DFT results

triclinic C₁₆H₂₂Br₆F₂N₂Sn (space group #2); HSE06+D3(BJ) (remark: doubtful: the cell isn't fully relaxed); calculated smallest direct gap: 3.285 eV; shear modulus (Hill average): 3.47 GPa; Young's modulus (Hill average): 9.38 GPa; Poisson's ratio (Hill average): 0.350; vs experimental value: optical gap = 2.58 eV
trigonal tin dibromide (space group #164); revTPSS (remark: doubtful: it includes the strain energy of another functional's geometry); energy relative to the Pnma structure: 32.36 meV/atom
orthorhombic titanium(II) chloride (space group #42); r2SCAN+D3(BJ) (remark: doubtful); hole mass (harmonic mean over directions): 0.882 m_e
chalcopyrite copper thiogallate (space group #122); HSE06; calculated smallest direct gap: 2.195 eV; vs experimental value: band gap = 2.38 eV (chalcopyrite, 298 K)
TaCoNi (space group Cmcm); PBEsol; formation energy: -0.30 eV per atom
Zn2GaAl (space group C2/m), -1.2% biaxial strain in the (001) plane; PBEsol; energy relative to the unstrained cell: 2.479 meV/atom; mean in-plane stress, positive in tension: -2.106 GPa
tetragonal Sc₅Ag₄Zn (space group #123); LDA (remark: doubtful: it includes the strain energy of another functional's geometry); formation energy: -0.31 eV per atom
tetragonal holmium monoselenide (space group #139); PBEsol; largest spin moment on one atom: 3.405 μB